## Sn$_{3}$GeSi$_{2}$N$_{8}$ (space group Pm, monoclinic), +1.5% (001) biaxial strain, out-of-plane dimension fixed
SevenNet-0 (machine-learned potential) results
energy relative to the unstrained cell: 5.100 meV/atom
mean in-plane stress, positive in tension: 3.873 GPa

## Y2AlN3 (space group P63mc), on the lattice of In2AlN3
PBE0@PBE results
calculated band gap: 3.85 eV

## ordered Sc$_{0.5}$In$_{0.5}$N (space group Pmm2, orthorhombic), +1.5% isotropic strain within the (001) plane
MACE-MPA-0 (machine-learned potential) results
volume: 12.5 Å³/atom

## W2AuAl5 (space group P4/mmm), +1.5% biaxial strain in the (001) plane
PET-MAD-S 1.6 (machine-learned potential) results
energy relative to the unstrained cell: 8.477 meV/atom
mean in-plane stress, positive in tension: 5.563 GPa

## PtSeS (space group P3m1, trigonal), +1.5% isotropic strain within the (0001) plane
LDA results
calculated band gap: 0.00 eV

## α-cristobalite SiO$_{2}$
GGA-PBEsol results
volume: 14.9 Å³/atom
experimental value: volume = 14.40 Å³/atom (338 K, diffraction)

## CdZnSn$_{4}$O$_{10}$ (space group Amm2, orthorhombic), -2% isotropic strain within the (010) plane
LDA results
energy relative to the unstrained cell: 8.472 meV/atom
mean in-plane stress, positive in tension: -5.197 GPa

## Ag2InSn (space group P3m1)
SevenNet-0 (machine-learned potential) results
volume: 22.7 Å³/atom

## LiFeS2O8 (space group C2/m), at 4 GPa
GGA-PBE results
calculated band gap: 0.38 eV

## NaFeAs (space group P4/nmm)
GGA-PBEsol results
lattice constant a: 3.867 Å
lattice constant c: 6.846 Å
density: 4.987 g/cm³
mean distance to the nearest neighbour: 2.526 Å
shortest distance from Fe to its first shell of neighbours: 2.313 Å
longest distance from Fe to its first shell of neighbours: 2.313 Å
experimental value: a = 3.955, c = 7.052 Å (298 K, powder X-ray diffraction)

## HfZr3O8 (space group Amm2), +1.5% biaxial strain in the (001) plane
LDA results
calculated band gap: 3.68 eV

## rock-salt TiC (space group Fm$\bar{3}$m, cubic)
GGA-PBEsol results
density of states within about 0.2 eV of the Fermi level: 0.149 states/eV per atom
shear modulus (Hill average): 188.3 GPa
Young's modulus (Hill average): 457.2 GPa
elastic constant C11: 556.3 GPa
elastic constant C12: 121.7 GPa
elastic constant C44: 171.1 GPa
experimental value: shear modulus = 186 GPa (single crystal, 298 K, carbon-deficient, C/Ti 0.91), Young's modulus = 430 GPa (whisker), C11 = 500 GPa (NaCl structure), C12 = 113 GPa, C44 = 178 GPa (single crystal, 298 K)

## SrNiMnAs$_{2}$ (space group I$\bar{4}$m2, tetragonal)
r²SCAN results
density: 5.880 g/cm³
mean distance to the nearest neighbour: 2.604 Å
lattice constant a: 4.022 Å
lattice constant c: 12.26 Å
mean distance from the Ni site to its 4 nearest neighbours: 2.425 Å

## Fe$_{3}$Co$_{2}$Ni (space group P$\bar{3}$m1, trigonal)
GGA-PBE results
density of states within about 0.2 eV of the Fermi level: 1.194 states/eV per atom
spin polarisation near the Fermi level: -75.37 %
largest spin moment on one atom: 2.682 μB

## Pb6HgZnSe8 (space group P2/m)
GGA-PBE results
remark: doubtful
hole mass (harmonic mean over directions): 0.500 m_e

## Na$_{3}$MnCPO$_{7}$ (space group P2$_{1}$/m, monoclinic), -1% axial strain in the [001] direction
GGA-PBEsol results
mean electron effective mass: 0.53 m_e